DFT results

DFT-r2SCAN predicts that Nb5TcNi2B6 [Cm] has a mean atomic volume of 11.0 Å³ per atom.
DFT-r2SCAN gives V3Co2SiN [Fd-3m] a mean atomic volume of 10.7 Å³ per atom.
r²SCAN+D4 predicts that Pt6SbAsTe2 [R3m] has a mean atomic volume of 20.1 Å³ per atom.
DFT-PBEsol gives ZrNbC [P4/nmm] a mean atomic volume of 14.6 Å³ per atom.
r²SCAN+rVV10 predicts that AlZr4S8 [F-43m] has a mean atomic volume of 21.3 Å³ per atom.
r²SCAN+rVV10 predicts that Ac4As3 [I-43d] has a mean atomic volume of 31.4 Å³ per atom.
DFT-r2SCAN gives WB4 [P63/mmc] a mean atomic volume of 8.3 Å³ per atom.
As measured, Rh2Ge (Pnma) has a volume of 13.73 Å³/atom (diffraction). DFT-PBEsol gives Rh2Ge [Fm-3m] a mean atomic volume of 15.3 Å³ per atom.
DFT-r2SCAN predicts that zeta-Mn2N [Pbcn] has a mean atomic volume of 11.1 Å³ per atom.
DFT-r2SCAN gives Ti3V5Al [Imm2] a mean atomic volume of 15.3 Å³ per atom.
DFT-r2SCAN predicts that LuCu2Zn2P3 [R-3m] has a mean atomic volume of 16.4 Å³ per atom.
DFT-r2SCAN predicts that Cu3TaTe4 [I-4c2] has a mean atomic volume of 27.2 Å³ per atom.